DFT results

With MACE-MPA-0 (machine-learned potential), we obtain for AgCsS3 (C2/c) an atomic volume of 30.7 Å3/atom.

With r2SCAN-L, we obtain for AlTa2(1 0 1) (I4/mcm) (13.9 Å film) a density of electronic states g(E) within roughly 0.2 eV on either side of the Fermi level of 0.787 states/eV per atom.

Calculations on a neutral Si vacancy (site 2 of 4) in Ge7Si4C3 (R3m) (42-atom cell, from the pure elements) with DFT-PBEsol yield a defect formation enthalpy ΔH_f of -0.13 eV.

With DFT (r2SCAN), we obtain for Li2Sb (P-62c) a lattice parameter along the a axis of 7.911 Å and a unit cell dimension c of 6.624 Å. In the lab, Li2Sb (P-62c) shows a = 7.946, c = 6.527 Å (diffraction).

With PBEsol+DMFT, we obtain for As at the Si position in Al3Co3Si (R-3m) (1 in 4) a largest local d moment surviving at long times in the paramagnet of 0.235 μB and a max. d-shell μ_inst of 1.316 μB.

Calculations on ZrHf3Si8 (Cm) with WC (remark: doubtful: it includes the strain energy of another functional's geometry) yield a formation energy of -0.66 eV atom⁻¹.

Calculations on the (100) surface of BaSe2S (P-421m) (7.1 Å film) with DFT (r2SCAN) yield an electron affinity (EA) of 3.85 eV.

With DFT (LDA), we obtain for K2AgAuS2 (Amm2) (remark: doubtful) an atomic volume of 23.1 Å3/atom.

With DFT (r2SCAN), we obtain for CuNi3S8 (R-3) (remark: doubtful: the cells may be in different spin or electronic states, so their differences needn't come from the stated change) a density of electronic states g(E) within roughly 0.4 eV on either side of the Fermi level of 0.631 states/eV per atom.

With hybrid DFT (HSE06), we obtain for Se at the O position (site 1 of 2) in Rh2O3(II) (1 in 24) a substitution energy E_sub of 3.68 eV.

With PBEsol+DMFT, we obtain for V2Sr3O5H2 (Immm) (remark: not the ground state) a largest local d moment surviving at long times in the paramagnet of 1.930 μB and a max. d-shell μ_inst of 2.210 μB.

Calculations on MgCu2SiS3Se (Cm) with SevenNet-0 (machine-learned potential) yield an atomic volume of 19.8 Å3/atom.

Calculations on SnMg4Sb (P4/mmm) with hybrid DFT (HSE06) (remark: doubtful) yield a density of electronic states g(E) within roughly 0.4 eV on either side of the Fermi level of 0.348 states/eV per atom.

Calculations on high-temperature BaGeO3(1 0 0) (9.1 Å film) with HSE12 yield an electron affinity (EA) of 1.06 eV.

With mBEEF, we obtain for V12As3P (Fm-3) (remark: doubtful: it includes the strain energy of another functional's geometry) an energy relative to the composition-weighted average of V3P and V3As in their Pm-3n forms of 0.184 meV/atom.

Calculations on Cd at the Na position (site 2 of 2) in ScLiNa2Cl6 (R3) (1 in 6) with DFT (r2SCAN) yield a substitution energy E_sub of 3.36 eV.